Computed values

We ran r²SCAN on Sr16CrTe15O64 (P2) and found that its volume per atom is 15.3 Å^3/atom.
We ran r2SCAN+U on triclinic Li16Ni4SiO4(PO4)7 (P1) and found that its volume per atom is 10.7 Å^3/atom.
When orthorhombic K2S2 (Cmce) is calculated with r2SCAN+rVV10, the volume per atom is 30.8 Å^3/atom.
When monoclinic Cu16Mg7PtSi8Se24S8 (Cm) is calculated with r2SCANh, the volume per atom is 20.9 Å^3/atom.
When Ba12HfO8(O2)6 (I4/mmm) is calculated with r²SCAN, the volume per atom is 18.2 Å^3/atom.
We ran r²SCAN on orthorhombic Fe7Au2Al (Pmma) and found that its volume per atom is 13.2 Å^3/atom.
We ran r²SCAN on rhombohedral Lu3ZnPO3F2 (R-3m) and found that its volume per atom is 13.7 Å^3/atom.
We ran r²SCAN on hexagonal Y5O4 (P6_3/mmc) and found that its volume per atom is 20.6 Å^3/atom.
We ran r²SCAN on hexagonal TiNb10VB24 (P-6m2) and found that its volume per atom is 9.1 Å^3/atom.
When rhombohedral In14Ga13Sb2P27 (R3) is calculated with r2SCANh, the volume per atom is 23.4 Å^3/atom.
We ran r²SCAN on cubic Ti3Cd (Pm-3n) and found that its volume per atom is 17.6 Å^3/atom.
We ran r²SCAN on triclinic LaAgBi10Ta4O28 (P1) and found that its volume per atom is 14.7 Å^3/atom.
We ran r²SCAN on YAlO3 (P63cm) and found that its volume per atom is 11.7 Å^3/atom. Experimentally, YAlO3 (P63/mmc) has a volume of 12.34 Å³/atom (diffraction).
We ran r²SCAN on rhombohedral Sr2IrBe (R3m) and found that its volume per atom is 29.1 Å^3/atom.
We ran r2SCAN+rVV10 on tetragonal Cu2CdSnPo4 (I-42m) and found that its volume per atom is 32.8 Å^3/atom.
We ran HSE06 on AgGaO2 (Pna21) and found that its volume per atom is 13.8 Å^3/atom. As measured, AgGaO2 (Pna21) has a volume of 13.59 Å³/atom (293 K, diffraction).
We ran r²SCAN on rhombohedral LuSc(BO3)2 (R-3) and found that its volume per atom is 10.6 Å^3/atom.
When TiNb4S4 (Cm) is calculated with r²SCAN, the volume per atom is 17.1 Å^3/atom.
We ran r2SCANh on Y4Bi4AuRhSn6O28 (P2) and found that its volume per atom is 13.0 Å^3/atom.
We ran r²SCAN on monoclinic Ca2PaN3 (C2/c) and found that its volume per atom is 15.4 Å^3/atom.
We ran r²SCAN on rhombohedral Li4IrPtGa2 (R3m) and found that its volume per atom is 13.3 Å^3/atom.
We ran r²SCAN on tetragonal NaMgP (P4/nmm) and found that its volume per atom is 21.3 Å^3/atom.
When orthorhombic Ho2ZrRu2Si3 (Cmcm) is calculated with r²SCAN, the volume per atom is 18.2 Å^3/atom.
We ran r2SCAN+rVV10 on monoclinic Cs6Ag3Ta2SbTe12 (Cc) and found that its volume per atom is 41.5 Å^3/atom.